Simulation summary

## SnGe3P4 (space group R-3m, rhombohedral)
PET-OMAD-S+D3(BJ) (machine-learned potential) results
energy of formation: 0.05 eV per atom

## L10 NiFe (space group P4/mmm, tetragonal), uniaxial strain ε = +2.4% along [001]
N12-SX results
computed band gap: 0.00 eV

## CuCl2, sheet, uniaxially strained in-plane by +2.4%, normal to a shortest lattice vector
HSE03 results
computed band gap: 2.19 eV

## Mn4NbTi (space group P-3m1, trigonal)
GGA-PBEsol results
energy of formation: -0.26 eV per atom

## β-GaN
HSE results
volume: 11.4 Å³ per atom
measured: GaN (P63mc): volume 11.52 Å³/atom (diffraction)

## GaMnSi (space group Pnma, orthorhombic)
HSEsol results
remark: doubtful
mean electron mass: 0.81 electron masses

## PdZrBa2O6 (space group Fm-3m, cubic)
DFT-LDA results
volume: 13.2 Å³ per atom

## GaKTe2 (space group I-42d, tetragonal)
r²SCAN results
density: 4.154 g/cm³
mean distance to the nearest neighbour: 2.848 Å
lattice constant a: 7.878 Å
lattice constant c: 9.379 Å
mean distance from the K site to its 4 nearest neighbours: 3.503 Å

## gamma-TiAl (space group P4/mmm), +1% uniaxial strain along [001]
HSE results
volume: 16.1 Å³ per atom

## CoNi3Al4 (space group Pmmm), +1% biaxial strain in the (100) plane
MEAM (force field) results
energy relative to the unstrained cell: 1.459 meV/atom
mean in-plane stress, positive in tension: 1.901 GPa

## C10H24Cu2N4O8 (space group P-1)
HSE06+D3(BJ) results
remark: not the ground state
largest spin moment on one atom: 0.686 μB

## Zn2SrRb2S4 (space group C2/m, monoclinic)
vdW-DF2 results
remark: doubtful
hole mass (harmonic mean over directions): 1.107 m_e